{"compound": "GaBP2", "space_group": "P-4m2", "system": "at 4.5 GPa", "method": "DFT-PBE", "volume [A^3/atom]": 15.3}
{"compound": "hexagonal diamond Si", "space_group": "P6₃/mmc", "system": "4 GPa", "method": "EDIP (force field)", "volume [A^3/atom]": 19.2, "experiment": "Si (Fd-3m) at ambient pressure: volume = 20.02 Å³/atom (298 K, diffraction)"}
{"compound": "cubic Ca₂Pb", "space_group": "Fm-3m", "method": "DFT (LDA)", "volume [A^3/atom]": 34.0}
{"compound": "cubic N₄Ti₃Y", "space_group": "Pm-3m", "method": "DFT-PBE", "volume [A^3/atom]": 10.9}
{"compound": "2H-CuInO₂", "space_group": "P6₃/mmc", "method": "DFT-PBE", "volume [A^3/atom]": 14.3, "experiment": "CuInO2 (R-3m): volume = 13.60 Å³/atom (diffraction)"}
{"compound": "wurtzite BP", "method": "DFT (LDA)", "volume [A^3/atom]": 11.4, "experiment": "BP (F-43m): volume = 11.77 Å³/atom (diffraction)"}
{"compound": "orthorhombic C₄Ta₃Zr", "space_group": "Pmmm", "method": "DFT-r2SCAN", "volume [A^3/atom]": 11.6}
{"compound": "D022 Al₃Ta", "method": "PET-OMAD-S (machine-learned potential)", "volume [A^3/atom]": 15.6, "experiment": "volume = 15.75 Å³/atom (293 K, diffraction)"}